First-principles data

At the r²SCAN level, ZrRh4Zn2Al in P4/mmm shows an ωp of 4.0 eV, an rms Fermi velocity of 0.59 ×10⁶ m/s, a logarithmic average phonon frequency ω_log of 17 meV, a λ-weighted rms phonon frequency √⟨ω²⟩ of 21 meV, a λ⟨(ħω)²⟩ of 53 meV² and a phonon energy ħω where cumulative λ(ω) reaches λ/2 of 17 meV.

According to r2SCAN+U and HSE06, monoclinic BaNiFeF7 in Cc has a low-frequency dielectric constant of 9.0.

According to r²SCAN, orthorhombic TiSn7O16 in Immm has a heat capacity per unit mass at 300 K of 0.394 kJ/(kg K).

According to r2SCAN+U, trigonal CsFeMo2O8 in P-3 has a slope of ω(P) for the highest-energy phonon of -4.5 cm-1/GPa, a −∂ln ν/∂ln V for the topmost phonon mode of -0.07, a minimum mode Grüneisen parameter γ_min (ω ≥ 50 cm-1) of -0.07 and a B of 15 GPa.

According to r2SCAN+U, monoclinic NiGa2CrO6 in C2/c (absolute temperature 300 K) has a median mean free path Λ of thermal energy carriers of 130 nm, a median velocity of the phonons responsible for heat conduction of 3.5 km s⁻¹ and a thermal-conductivity-weighted median phonon lifetime of 29 ps.

At the r2SCAN+SOC level, holes in MgTiF6 in R-3 (remark: The holes are so heavy that they may hop rather than move in bands, which the calculation assumes) shows a Seebeck coefficient (1e+18 cm⁻³ doping, 900 K) of 928 uV/K, a Seebeck coefficient (1e+19 cm⁻³ doping, 900 K) of 730 uV/K, a Seebeck coefficient (1e+20 cm⁻³ doping, 900 K) of 531 uV/K and a Seebeck coefficient (1e+21 cm⁻³ doping, 900 K) of 333 uV/K.

At the r²SCAN level, rhombohedral MgCdO2 in R-3m shows a mean phonon frequency ⟨ω⟩ for Mg atoms of 303 1/cm, a mean phonon frequency ⟨ω⟩ for Cd atoms of 140 1/cm and a mean phonon frequency ⟨ω⟩ for O atoms of 379 1/cm.

Measurements on MgTa2O6 (P42/mnm) find a static permittivity of 30.5 (powder, microwave dielectric measurement). According to r²SCAN, orthorhombic MgTa2O6 in Pbcn has a low-frequency dielectric constant of 17.6.

At the PBEsol+U level, cubic K2TaCl6 in Fm-3m (remark: has imaginary modes; without LO-TO splitting) shows a highest phonon wavenumber at q = 0 (without LO–TO splitting) of 340 1/cm.

At the r2SCAN+rVV10 level, tetragonal TaCl4F in I-4 shows a vib. free energy (50 K) of 36 meV atom⁻¹, a vib. free energy (100 K) of 31 meV atom⁻¹, a vib. free energy (200 K) of 10 meV atom⁻¹, a vib. free energy (298 K) of -21 meV atom⁻¹, a vib. free energy (600 K) of -158 meV atom⁻¹ and a vib. free energy (1000 K) of -398 meV atom⁻¹.

According to r²SCAN, cubic Ag3Sn2Si3P6 in I-43m has a directionally averaged high-frequency permittivity of 20.53.

At the r²SCAN level, NaSmS2 in R-3m (remark: 4f levels left out) shows an E_hull of 0.0 meV atom⁻¹ and a density ρ of 4.16 g/cm3.

At the r2SCAN+SOC level, electron carriers in trigonal GaGeAsS in P3m1 (remark: The undoped crystal's own electrons and holes change the coefficient by 10 μV/K or more up to 10¹⁸ per cm³ at 900 K, and the second set's often at heavier doping and lower temperature too. Those values hang on the gap, and on giving electrons and holes the same relaxation time. r2SCAN usually makes a gap too narrow. HSE06 gives these bands a gap of 1.50 eV) shows a maximum power factor divided by relaxation time at 300 K with a Seebeck coefficient magnitude of at least 100 μV/K of 23 ×10¹⁰ W/(m K² s).

At the r2SCAN+U+rVV10 level, VBr3 in P-1 shows a slope of ω(P) for the highest-energy phonon of 1.4 cm-1/GPa, a −∂ln ν/∂ln V for the topmost phonon mode of 0.08, a minimum mode Grüneisen parameter γ_min (ω ≥ 50 cm-1) of 0.08 and a B of 17 GPa.

According to HSE, Tl 4f7/2 core electrons in tetragonal TlInTe2 has a VBM-referenced binding energy (BE) of 116.73 eV.

At the r²SCAN level, SrCa5S6 in C2/m (at 600 K) shows an ω at 50% κph accumulation of 73 1/cm and an ω at 90% κph accumulation of 180 1/cm.

At the r2SCAN+SOC level, electron carriers in monoclinic AgAuO2 in P21/c (remark: The undoped crystal's own electrons and holes change the coefficient by 10 μV/K or more up to 10¹⁹ per cm³ at 900 K, and the second set's often at heavier doping and lower temperature too. Those values hang on the gap, and on giving electrons and holes the same relaxation time. r2SCAN usually makes a gap too narrow. HSE06 gives these bands a gap of 1.85 eV) shows a Seebeck coefficient (1e+18 cm⁻³ doping, 600 K) of -646 uV/K, a Seebeck coefficient (1e+19 cm⁻³ doping, 600 K) of -451 uV/K, a Seebeck coefficient (1e+20 cm⁻³ doping, 600 K) of -257 uV/K and a Seebeck coefficient (1e+21 cm⁻³ doping, 600 K) of -88 uV/K.

At the r²SCAN level, orthorhombic LaSn2 in Cmmm shows a √⟨u²⟩ per Cartesian component for La at 298 K of 0.090 Å and a √⟨u²⟩ per Cartesian component for Sn at 298 K of 0.116 Å.

At the r²SCAN level, cubic Mg3HgS4 in P-43m shows a low-frequency dielectric constant of 8.5.

According to r²SCAN, hexagonal Ba3(BO3)As in P63/mmc (absolute temperature 300 K) has an intragrain lattice thermal conductivity along a for a grain size of 100 nm of 1.4 W/m-K, a grain-interior phonon thermal conductivity parallel to b at 100 nm grain size of 1.4 W/m-K and a lattice contribution to the thermal conductivity along c within one grain of size 100 nm of 0.92 W/m-K.

According to r²SCAN, hexagonal BaSn3 in P63/mmc has a root-mean-square displacement of barium along the c axis at 298 K of 0.140 Å, a √⟨u_⊥c²⟩ of Ba at 298 K of 0.123 Å, a root-mean-square displacement of tin along the c axis at 298 K of 0.121 Å and a √⟨u_⊥c²⟩ of Sn at 298 K of 0.126 Å.

At the r2SCAN+rVV10 level, Ba6N2Te3 in R-3c shows a root-mean-square displacement of barium along the c axis at 298 K of 0.122 Å, a √⟨u_⊥c²⟩ of Ba at 298 K of 0.117 Å, a root-mean-square displacement of nitrogen along the c axis at 298 K of 0.104 Å, a √⟨u_⊥c²⟩ of N at 298 K of 0.119 Å, a root-mean-square displacement of tellurium along the c axis at 298 K of 0.129 Å and a √⟨u_⊥c²⟩ of Te at 298 K of 0.109 Å.

According to r2SCAN+SOC, electron carriers in cubic Pt2In2O7 in Fd-3m has a Seebeck coefficient (1e+18 cm⁻³ doping, 300 K) of -556 uV/K, a Seebeck coefficient (1e+19 cm⁻³ doping, 300 K) of -370 uV/K, a Seebeck coefficient (1e+20 cm⁻³ doping, 300 K) of -245 uV/K and a Seebeck coefficient (1e+21 cm⁻³ doping, 300 K) of -192 uV/K.

At the r²SCAN level, monoclinic InGa3N4 in Cm (absolute temperature 600 K) shows an ω at 50% κph accumulation of 89 1/cm and an ω at 90% κph accumulation of 197 1/cm.